compound & symmetry & system & experiment & functional & V/N [A^3/atom] \\
\hline
Nb4Rh4As3P & Pm & - & - & DFT (r2SCAN) & 15.1 \\
L10 VRh & - & - & volume 13.58 Å³/atom (diffraction) & DFT-PBEsol & 13.2 \\
cubic Hf3N4 & I-43d & -1.2% uniaxial strain along [111] & unstrained Hf3N4 (I-43d): volume 10.75 Å³/atom (diffraction) & DFT-PBEsol & 10.5 \\
In$_{2}$Ga$_{5}$PAs$_{6}$ & R3m & - & - & PET-OMAD-S (machine-learned potential) & 23.9 \\
KGaBr$_{6}$ & P1 & -3% uniaxial strain along [001] & - & DFT-PBEsol & 36.7 \\
Pd$_{5}$PbAs & P4/mmm & - & - & DFT-PBEsol & 16.4 \\
Mg2Fe3Ga & R-3m & - & - & SevenNet-l3i5 (machine-learned potential) & 14.6 \\
paramontroseite VO$_{2}$ & - & -2% uniaxial strain along [001] & unstrained VO2 (Pnma): volume 11.21 Å³/atom (diffraction) & DFT (r2SCAN) & 10.5 \\
tetragonal InTe & I4/mcm & -0.8% biaxial strain in the (100) plane & unstrained InTe (Fm-3m): volume 29.22 Å³/atom (diffraction) & r2SCANh & 32.9 \\
TaPCl & Cm & +2% biaxial strain in the (001) plane & - & r2SCAN+D3(BJ) & 19.3 \\
AuAsS & Pca2$_{1}$ & -1.5% biaxial strain in the (001) plane & - & r2SCAN+D3(BJ) & 21.3 \\
Sr$_{2}$ZrO$_{2}$Se$_{2}$ & I4/mmm & - & - & DFT (r2SCAN) & 20.6 \\
Cd$_{4}$S$_{3}$Se & Pm & - & - & hybrid DFT (HSE06) & 26.4 \\
TaRhCoHg & I-4m2 & - & - & DFT (r2SCAN) & 15.1 \\
HfScCu2Si2 & P21/m & - & - & DFT (r2SCAN) & 15.3 \\
Cd$_{3}$Hg$_{3}$TeS$_{3}$Se$_{2}$ & Cm & - & - & DFT (r2SCAN) & 28.3 \\
MgIn$_{2}$ & I4/mmm & +3% uniaxial strain along [110] & - & DFT (LDA) & 22.5 \\
Mg$_{2}$CrTaN$_{4}$ & P2/m & -0.75% uniaxial strain along [100] & - & DFT-PBEsol & 9.8 \\
Na$_{2}$SeS & P6$_{3}$mc & +1.6% biaxial strain in the (10-10) plane & - & DFT-PBEsol & 23.6 \\
MnAuCoGe & F-43m & - & - & r2SCAN-L & 15.1 \\
Ti3Si5C8 & P3m1 & +2% biaxial strain in the (11-20) plane & - & MACE-MPA-0 (machine-learned potential) & 11.8 \\
AgInSe$_{2}$ & P4/mmm & - & AgInSe2 (I-42d): volume 27.00 Å³/atom (diffraction) & DFT-PBEsol & 21.7 \\
SrPbO3 & R-3c & - & SrPbO3 (Pnma): volume 14.54 Å³/atom (diffraction) & PET-OMat-S (machine-learned potential) & 15.4 \\
Mo4AuGeC2 & P-6m2 & - & - & MS-B86bl & 13.5 \\
Hf$_{2}$OsPdP$_{2}$ & P-4m2 & - & - & DFT (r2SCAN) & 17.8 \\
Pb$_{5}$Sn$_{2}$Se$_{7}$ & Immm & Immm order with 29% unlike pairs & - & DFT (r2SCAN) & 28.9 \\
HMnOI & Pmc2$_{1}$ & - & - & CHGNet 0.3.0 (machine-learned potential) & 18.5 \\
rutile HfO2 & P42/mnm & - & HfO2 (P21/c): volume 11.53 Å³/atom (diffraction) & DFT (r2SCAN) & 12.4 \\
B$_{6}$NSb$_{5}$ & Pmm2 & - & - & PET-OMat-S (machine-learned potential) & 16.2 \\
TiNbMo2O6 & R3 & at 10 GPa & - & DFT (r2SCAN) & 10.6 \\
Mg2AgGaSeS3 & Cm & - & - & SevenNet-0 (machine-learned potential) & 23.6 \\
Pt8Cu3AgGa4 & Immm & at 2.5 GPa & - & DFT-PBEsol & 14.0 \\